Calculated properties

## Li2ClI (I-42d), -1.5% biaxial strain in the (001) plane
mBJ results
calculated band gap: 6.4 eV

## Pb₃PtS₇Te (#160), on the lattice of Sn3PtS7Te
HSE06 results
calculated band gap: 0.5 eV

## Ca₂VO₃ (#71)
HLE16 results
calculated band gap: 1.6 eV

## WV₄C₅ (#187), on the lattice of WMo4C5
HISS results
calculated band gap: 0.0 eV

## AgAlO₂ (#194), +1.5% biaxial strain in the (11-20) plane
HSE06 results
calculated band gap: 2.7 eV
experiment: unstrained AgAlO2 (orthorhombic β, Pna21): band gap 2.95 eV

## CeCuAl3 (Fmm2)
HSE06 results
calculated band gap: 0.0 eV
experiment: CeCuAl3 (tetragonal BaNiSn3 type, I4mm): band gap 0 eV (metallic, no gap)

## VCuAu₂ (#119)
PBEsol+DMFT results
remark: not the ground state
calculated band gap: 0.0 eV

## KTlCu₄Nb₂S₈ (#6)
r²SCAN results
calculated band gap: 1.7 eV

## Sr₃GeN₃ (#148)
M11 results
calculated band gap: 4.4 eV

## HgSb₂Te₂Cl₂ (#12)
HSE06 results
calculated band gap: 1.0 eV

## B₃P₂Sb (#156), +1% biaxial strain in the (0001) plane
HSE06 results
calculated band gap: 0.9 eV

## MgYScPt₂ (#119), +1.5% biaxial strain in the (001) plane, other dimensions held
HSE06 results
calculated band gap: 0.0 eV

## Sn₂Si₃ (#44), at 1.5 GPa
PBEsol results
calculated band gap: 0.0 eV

## SrCaI4 (P2/m)
LDA results
calculated band gap: 3.5 eV

## Ti₄Nb₄SeS₃ (#107)
rVV10 results
calculated band gap: 0.0 eV

## NaLi₂Lu₃S₆ (#12)
DSH results
calculated band gap: 3.8 eV